Calculated properties

Q: What does DFT (r2SCAN) give for Y₂Si₅ (P1, #1)?
A: The atomic volume is 19.8 Å³/atom.

Q: What does DFT (r2SCAN) give for Ho3Hf5Os8 (Pm-3m)?
A: The atomic volume is 17.7 Å³/atom.

Q: What does DFT (r2SCAN) give for Ta₇C (P1̄, #2)?
A: The atomic volume is 16.6 Å³/atom.

Task: estimate the r²SCAN+rVV10 result for Al2S3 (R3m).
Answer: atomic volume 19.5 Å³/atom

Task: estimate the DFT (r2SCAN) result for Ag₃ZnO₂ (P3̄m1, #164).
Answer: atomic volume 13.1 Å³/atom

Q: What does r²SCAN+U+rVV10 give for TiSbCO₅ (C2/m, #12)?
A: The atomic volume is 13.4 Å³/atom.

Task: estimate the DFT (r2SCAN) result for Cr2MnGe (P4/nmm).
Answer: atomic volume 15.5 Å³/atom

Task: estimate the DFT (r2SCAN) result for Mn₃Co (Cmcm, #63).
Answer: atomic volume 12.9 Å³/atom

Q: What does DFT (r2SCAN) give for Hf₆WSb₂ (P6̄2m, #189)?
A: The atomic volume is 21.4 Å³/atom.

Task: estimate the DFT (r2SCAN) result for Ba₂In₂SnN₄ (P2₁/m, #11).
Answer: atomic volume 22.0 Å³/atom

Q: What does DFT (r2SCAN) give for LuCr₄Si₂ (Pnnm, #58)?
A: The atomic volume is 15.0 Å³/atom.

Task: estimate the DFT (r2SCAN) result for Ba₂CaY₂C₃ (P1̄, #2).
Answer: atomic volume 30.5 Å³/atom

Task: estimate the DFT (r2SCAN) result for TlMgGaF₆ (Imma, #74).
Answer: atomic volume 14.6 Å³/atom

Task: estimate the DFT (r2SCAN) result for LiBC₇ (Pnma, #62).
Answer: atomic volume 9.1 Å³/atom

Q: What does r²SCAN+rVV10 give for Ag₄ZnS₃ (Pca2₁, #29)?
A: The atomic volume is 19.2 Å³/atom.

Task: estimate the r²SCAN+U result for V₃O₅ (P1̄, #2).
Answer: atomic volume 10.3 Å³/atom
As measured, V3O5 (C2/c) has a volume of 10.17 Å³/atom (diffraction).

Q: What does r²SCAN+U give for FeO (Pnma, #62)?
A: The atomic volume is 11.8 Å³/atom.
When FeO (R-3m) is measured, the volume is 10.07 Å³/atom (8 K, diffraction).

Task: estimate the r²SCAN+rVV10 result for Ba₂Bi₂O₇ (Imma, #74).
Answer: atomic volume 16.2 Å³/atom

Task: estimate the DFT (r2SCAN) result for Fe₂Ti₃N₃ (I4/mmm, #139).
Answer: atomic volume 10.2 Å³/atom

Q: What does r²SCAN+rVV10 give for AgGeSiTe₄ (C2, #5)?
A: The atomic volume is 30.1 Å³/atom.

Q: What does DFT (r2SCAN) give for BaCO₃ (P6̄2m, #189)?
A: The atomic volume is 16.6 Å³/atom.
As measured, BaCO3 (Pnma) has a volume of 15.19 Å³/atom (diffraction).

Q: What does vdW-DF-cx give for KSbTe₂ (C2/c, #15)?
A: The atomic volume is 38.2 Å³/atom.

Q: What does rev-vdW-DF2 give for NiScGa2S5 (P3m1)?
A: The atomic volume is 19.9 Å³/atom.

Q: What does DFT (r2SCAN) give for BaFeN₂ (Cmce, #64)?
A: The atomic volume is 15.8 Å³/atom.

Task: estimate the DFT (r2SCAN) result for Y4GaN5 (Pmn21).
Answer: atomic volume 13.7 Å³/atom

Task: estimate the DFT (r2SCAN) result for Mg₂IrO₄ (P2/m, #10).
Answer: atomic volume 9.9 Å³/atom

Q: What does DFT (r2SCAN) give for cubic CoSe2 (Pa-3)?
A: The atomic volume is 17.0 Å³/atom.
When it is measured, the volume is 16.76 Å³/atom (diffraction).

Task: estimate the r²SCAN+rVV10 result for PbTiO4 (C2/c).
Answer: atomic volume 11.4 Å³/atom

Task: estimate the r²SCAN+rVV10 result for NpPd₂Sb (P6₃/mmc, #194).
Answer: atomic volume 20.7 Å³/atom

Q: What does DFT (r2SCAN) give for In₇Si (Fm3̄m, #225)?
A: The atomic volume is 24.9 Å³/atom.

Task: estimate the DFT (r2SCAN) result for Y₇Si₃ (P6₃mc, #186).
Answer: atomic volume 27.0 Å³/atom

Q: What does r²SCAN+rVV10 give for RhTiS3 (P21/m)?
A: The atomic volume is 17.3 Å³/atom.